Computed values

At the PET-OMAD-S (machine-learned potential) level, HfTaW4 (Cmmm, orthorhombic) (remark: without LO-TO splitting) shows a highest zone-center phonon of 201 cm-1. At the MACE-MPA-0 (machine-learned potential) level, MgCdZn2O4 (I-4m2) (remark: without LO-TO splitting) shows a highest zone-center phonon of 475 cm-1. According to DFT (PBEsol), Ba2TlAlO5 (Imma, orthorhombic) (remark: without LO-TO splitting) has a highest zone-center phonon of 768 cm-1. According to MACE-MPA-0 (machine-learned potential), IrGe (P213) (remark: without LO-TO splitting) has a highest zone-center phonon of 194 cm-1. At the r2SCAN meta-GGA level, Ge3SnO6 (R-3, rhombohedral) (remark: doubtful; without LO-TO splitting) shows a highest zone-center phonon of 805 cm-1. According to DFT (PBEsol), LuYTl2Te3S (Pm, monoclinic) (remark: without LO-TO splitting) has a highest zone-center phonon of 225 cm-1. According to r2SCAN meta-GGA, Ta2TiSi2C5 (P3m1, trigonal) (remark: without LO-TO splitting) has a highest zone-center phonon of 777 cm-1. According to rVV10, alpha-Bi2SeO5 (biaxial ε∥ = +1.6%, (100) plane) (remark: without LO-TO splitting) has a highest zone-center phonon of 742 cm-1. According to HSE06+D3, TeS2 (R-3m, rhombohedral) (biaxial ε∥ = -3%, (0001) plane) (remark: without LO-TO splitting) has a highest zone-center phonon of 335 cm-1. According to DFT (PBEsol), MgLaPt2P2 (P-3m1, trigonal) (constrained to the MgLaNi2P2 lattice) (remark: without LO-TO splitting) has a highest zone-center phonon of 389 cm-1. According to r2SCAN meta-GGA, rock-salt SrO (remark: without LO-TO splitting) has a highest zone-center phonon of 217 cm-1. When SrO (Fm-3m) is measured, the highest zone-centre phonon is 227 cm⁻¹ (infrared dielectric response). At the HSE06 hybrid DFT level, Ba2Cu3Ga (Pmm2, orthorhombic) (remark: without LO-TO splitting) shows a highest zone-center phonon of 167 cm-1. According to SG4, CsInTe2 (I-4m2) (remark: without LO-TO splitting) has a highest zone-center phonon of 182 cm-1. At the SOGGA level, In3Ga2P2Sb3 (R3m, rhombohedral) (remark: without LO-TO splitting) shows a highest zone-center phonon of 314 cm-1. According to PET-OMat-S (machine-learned potential), NaGeSb (P63mc) (remark: without LO-TO splitting) has a highest zone-center phonon of 218 cm-1. At the SevenNet-l3i5 (machine-learned potential) level, Pb3SnS4 (C2/m, monoclinic) (biaxial ε∥ = +0.75%, (001) plane) (remark: without LO-TO splitting) shows a highest zone-center phonon of 232 cm-1.